Calculated properties

full-Heusler Pt2ScSn was studied in r2SCAN meta-GGA, where its average volume per atom equals 18 Å^3/atom. Experimentally, it has a volume of 17.28 Å³/atom (diffraction).
Within r2SCAN meta-GGA, cubic BiCo7Si16 [Fm-3m, cubic] is found to have a bulk modulus B0 of 164 GPa.
Within r2SCAN+rVV10, Re3Se4Cl [P-1] is found to have a formation energy of -0.6 eV/atom.
triclinic CaGeO5Zr [P-1, triclinic] was studied in G0W0 with spin-orbit coupling, where its calculated band-gap energy equals 6.4 eV.
The (100) surface of Ca3NiTi8F40 [Cm] was studied in r2SCAN meta-GGA, where its γ_surf equals 0.2 J m⁻².
Within r2SCAN meta-GGA, a (112)-oriented tetragonal Ge4IrLa2Ni3 surface [P4mm, tetragonal] (spin-restricted) is found to have a γ_surf of 1.2 J m⁻².
Pb2UTeO8 [P21/c] was studied in r2SCAN+rVV10, where its bulk modulus B0 equals 85 GPa.
Within r2SCAN meta-GGA, the (010) surface of ZrCoCu [Imma] is found to have a workfunction of 4.2 eV.
a (110)-oriented orthorhombic AsGeRh2 surface [Pmc2_1, orthorhombic] was studied in r2SCAN meta-GGA, where its r2SCAN-calculated oxygen adsorption energy ΔE_O equals 1.10 eV, its ΔE_ads(CO) at the r²SCAN level equals -1.19 eV and its ΔE(O*) − ΔE(CO*) computed with r2SCAN equals 2.282 eV.
Within r2SCAN meta-GGA, orthorhombic Al4Tb [Imma, orthorhombic] is found to have a modulus of rigidity of 59 GPa and an elastic modulus of 144 GPa.
The (10-2) surface of Mg4ScAl3Cr4S16 [P2/m] was studied in r2SCAN meta-GGA, where its γ_surf equals 1.1 J m⁻².
Within HSE06 hybrid DFT, monoclinic Bi5CsS8 [C2/m, monoclinic] is found to have a calculated band-gap energy of 1.5 eV.
Within r2SCAN+rVV10, a (10-2)-oriented monoclinic CaAl(HPO4)(PO4)·2H2O surface [P2_1, monoclinic] is found to have a γ_surf of 0.6 J m⁻².
The (10-10) surface of ZrTiInN [P-3m1] was studied in r2SCAN meta-GGA, where its workfunction equals 3.8 eV.
orthorhombic Hg2O5Te [Pna2_1, orthorhombic] was studied in r2SCAN meta-GGA, where its average volume per atom equals 14 Å^3/atom. In experiments on Hg2O5Te (Pna21), the volume is 13.42 Å³/atom (diffraction).
Within r2SCAN meta-GGA, monoclinic Ba2Bi2O5 [P2_1/c, monoclinic] is found to have a ρ of 7.55 g/cm³, an energy relative to the most stable decomposition products of -21 meV atom⁻¹ and a cohesive energy Ec of 4.61 eV/atom.
monoclinic FeGe2MgO6 [C2/c, monoclinic] was studied in r2SCAN+U, where its formation energy equals -2.1 eV/atom.
Within r2SCAN meta-GGA, cubic BiCu3Ni4O12 [Im-3, cubic] is found to have an average volume per atom of 9 Å^3/atom.
LiSrAlF6 [P-31c] was studied in r2SCAN+rVV10, where its ρ equals 3.48 g/cm³, its energy relative to the most stable decomposition products equals 7 meV atom⁻¹ and its cohesive energy Ec equals 5.30 eV/atom. Experimentally, it has a density of 3.45 g/cm³ (trigonal, 300 K).
Within r2SCAN meta-GGA, monoclinic H48Mn8Na7SnSr8 [Cm, monoclinic] is found to have an average volume per atom of 11 Å^3/atom.
Ba3FeSbO7 [Cmcm] was studied in r2SCAN+U, where its modulus of rigidity equals 59 GPa and its elastic modulus equals 153 GPa.
hexagonal KSbSn [P6_3mc, hexagonal] was studied in evGW0, where its calculated band-gap energy equals 1.0 eV. When it is measured, the optical gap is 0.54 eV (from a Tauc plot for an indirect gap, at an unstated temperature, by diffuse reflectance).
tetragonal Cd2Hg2Se5Zn [I-4m2, tetragonal] was studied in G0W0 with spin-orbit coupling, where its calculated band-gap energy equals 0.6 eV.
orthorhombic BiS3Sm [Pnma, orthorhombic] was studied in r2SCAN+rVV10, where its ρ equals 6.35 g/cm³ and its energy relative to the most stable decomposition products equals 9 meV atom⁻¹.